DFT results

At the r²SCAN level, HgTiO3 (C2/m) (temperature: 300, doping: 20) shows a complexity factor with 10²⁰ electrons per cm³ at 300 K of 3.2, a ratio of the best axis's peak power factor with electrons at 300 K to the worst axis's at that doping of 16.0, a complexity factor with 10²⁰ holes per cm³ at 300 K of 3.8 and a ratio of the best axis's peak power factor with holes at 300 K to the worst axis's at that doping of 2.1.

According to PBEsol, MoNiP2 (#194) has a volume of 13.1 Å³ per atom.

According to r²SCAN, Na3Sb(AsF6)2F6 (#148) has a volume of 13.8 Å³ per atom.

At the r²SCAN level, hexagonal Laves phase MoBe2 shows a highest vibration at Γ, without the longitudinal shift of 693 cm⁻¹, a lowest optical vibration of 166 cm⁻¹ and a root-mean-square frequency of the vibrations of 444 cm⁻¹.

According to r²SCAN, Mg4As2N (I4/mmm) has a net moment of 0.00 μB per atom.

At the r²SCAN level, PtIn2 (Fm-3m) shows an energy of formation of -0.61 eV per atom.

According to r²SCAN, LaCuO3 (#62) has an energy of formation of -2.16 eV per atom.

At the r2SCAN+rVV10 level, Sr2Ge2Bi (#65) shows a density of 6.17 g/cm³, an energy above competing phases of 43 meV/atom, a cohesive energy of 3.63 eV/atom and a states at Fermi level of 0.40 per eV per atom.

At the r²SCAN level, Cs2ZrAs2O6 (P-3m1) shows an electronic permittivity of 3.49, a lowest optical vibration of 48 cm⁻¹, a highest vibration at Γ, with the longitudinal shift of 752 cm⁻¹, a largest principal refractive index of 1.93 and a largest principal Born charge of Zr of 6.50 e.

At the phonons alone in r2SCAN, at 300 K level, AuCu3-type ScIn3 shows a mean free path of electrons at 300 K in r2SCAN of 8.5 nm.

According to r²SCAN, Pb(OH)Br (Pnma) has a highest vibration at Γ, without the longitudinal shift of 3736 cm⁻¹, a frequency of the strongest Raman line of 69 cm⁻¹, a scattering efficiency of the strongest Raman line above 50 cm⁻¹ of 651.5 10⁻⁹ per cm and steradian, a scattering efficiency of all the Raman lines above 50 cm⁻¹, longitudinal ones aside of 2357.3 10⁻⁹ per cm and steradian and a share of the strongest Raman line in the area of all above 50 cm⁻¹, longitudinal ones aside of 28 %.

At the PBEsol level, zincblende boron monophosphide shows a rise of pressure for each kelvin at fixed volume and 300 K by PBEsol of 1.50 MPa/K and an absolute value of the mean linear thermal expansion at 300 K by PBEsol of 3.0 10⁻⁶/K.

At the r2SCAN+rVV10 level, CrPS4 (chromium phosphorus tetrasulfide) (#12) shows an energy of formation of -0.62 eV per atom.

As measured, CaNiN (P42/mmc) has a volume of 14.98 Å³/atom (diffraction). At the RPBE level, CaNiN (calcium nickel nitride) (#123) (compare: structure) shows a volume in RPBE of 15.66 Å³ per atom and a formation energy in RPBE of -0.517 eV per atom.

According to PBEsol, Reuss's bound at 300 K, monoclinic samarium orthoniobate has a Reuss bulk modulus at 300 K by PBEsol of 133.9 GPa.

At the PBEsol level, K4MgMoN4 (#23) (gap: HSE06, wavelength: 589, thickness: 500) shows a calculated Kane energy of the transition across the least direct gap of 0.60 eV.